* SnSb3 [R-3m]: DFT (PBEsol) formation energy -0.02 eV atom⁻¹
* LaNaOSe [P4/nmm]: vdW-DF-C09 formation energy -2.46 eV atom⁻¹
* MgPdAgIn [F-43m]: MACE-MPA-0 (machine-learned potential) formation energy -0.42 eV atom⁻¹
* RuB [P6_3/mmc]: PET-OMat-S (machine-learned potential) formation energy -0.10 eV atom⁻¹
* Mo2SbP [Pmn21]: r2SCAN meta-GGA formation energy -0.20 eV atom⁻¹
* SrIn4 [I4/mmm]: DFT-LDA (remark: doubtful: it includes the strain energy of another functional's geometry) formation energy -0.33 eV atom⁻¹
* RuIr [P-6m2]: DFT-LDA formation energy -0.03 eV atom⁻¹
* CuAsSe [P-3m1]: optB86b-vdW formation energy -0.04 eV atom⁻¹
* Ta2W3C5 [Amm2]: AM05 (remark: doubtful: it includes the strain energy of another functional's geometry) formation energy -0.20 eV atom⁻¹
* Ta8Si3C [P-3m1]: r2SCAN+SOC formation energy -0.06 eV atom⁻¹
* VRh2Pt [Ama2]: DFT (PBEsol) formation energy -0.45 eV atom⁻¹
* Be3CdS2Se2 [R3m]: SevenNet-l3i5 (machine-learned potential) formation energy -0.77 eV atom⁻¹
* Ca2Pd3Zn [R-3m]: MACE-MPA-0 (machine-learned potential) formation energy -0.73 eV atom⁻¹
* CaAu2In [Fm-3m]: WC formation energy -0.62 eV atom⁻¹
* 2H-MoTe2: r2SCAN+rVV10+SOC formation energy -0.30 eV atom⁻¹; vs measured: MoTe2 (P21/m): formation enthalpy = -84 kJ/mol, or -0.2902 eV/atom (powder, 298.15 K, quoted from O'Hare and Hope)
* AlScIrPt [F-43m]: HSE06 hybrid DFT formation energy -1.16 eV atom⁻¹